Zr2CN (Pmmn, #59), on the lattice of Nb2CN by MS0 -> theoretical band gap 0.00 eV
Al4NPAs2 (P-42m, #111), -2% biaxial strain in the (001) plane by GFN1-xTB (tight binding) (remark: without LO-TO splitting) -> ω_max(Γ) 418 cm^-1
In3Al4P6As (R3m, #160) by PET-OMat-S (machine-learned potential) -> volume per atom 23.5 Å³ per atom
LaZnPN (R3m, #160) by r2SCAN -> density 5.231 g/cm^3, mean nearest-neighbor separation 2.168 Å, length of lattice vector a 3.954 Å, cell parameter along the c axis 17.54 Å, average distance from the P site to its 3 nearest neighbors 2.456 Å
CsNaPdO2 (C2/m, #12) by MACE-MPA-0 (machine-learned potential) -> lowest zone-center optical phonon frequency (negative if imaginary) -81.35 cm^-1
Cd4GeS5 (I4/mmm), on the lattice of Cd4SnS5 by rev-vdW-DF2 -> average DOS within approximately ±0.2 eV of the Fermi level 0.062 states/eV per atom
NaAlPb2O6 (R3, #146) by HSE06 -> theoretical band gap 1.82 eV
ordered In1.5Ga0.5NAs (Cm, #8), +0.5% biaxial strain in the (010) plane by PET-MAD-S 1.6+D3(BJ) (machine-learned potential) -> strain-induced change in total energy 0.570 meV/atom, average in-plane stress (tensile positive) 0.890 GPa
Hf3Te2 (I4/mmm, #139) by rVV10 -> volume per atom 25.6 Å³ per atom
AlO (Immm, #71) by AFQMC -> cohesive energy per atom 5.775 eV/atom
LiSrAs (P63/mmc, #194) by LDA -> directional harmonic mean hole mass ⟨1/mh*⟩⁻¹ 0.186 m_0
ordered Hg0.25Zn0.75Se0.5Te0.5 (P3m1, #156) by N12 -> second-order elastic constant C44 17.82 GPa, ν (Hill average) 0.313, polycrystalline longitudinal elastic wave velocity vl 3.490 km/s, shear sound speed (polycrystalline) 1.820 km/s, Debye temperature ΘD from the average sound velocity 202.0 K
wolframite-type GaTaO4 (P2/c), +1% uniaxial strain along [100], other dimensions held by HSE06+BSE -> refractive index at 589 nm including excitonic effects 2.266
vacancy-ordered double perovskite Rb2SnCl6 (Fm-3m, #225) by r2SCAN (remark: without LO-TO splitting) -> ω_max(Γ) 308 cm^-1; vs measured: highest zone-centre phonon = 318 cm⁻¹ (at room temperature, by Raman spectroscopy, on small crystals)
MnO2 (Pnnm) by PBEsol -> volume per atom 9.0 Å³ per atom; vs measured: MnO2 (P42/mnm): volume = 9.25 Å³/atom (diffraction)
AgAu5S2F4 (C2/m, #12) by PBEsol -> average DOS within approximately ±0.4 eV of the Fermi level 0.179 states/eV per atom, maximum phonon frequency at Γ (simulation cell) 349.8 cm^-1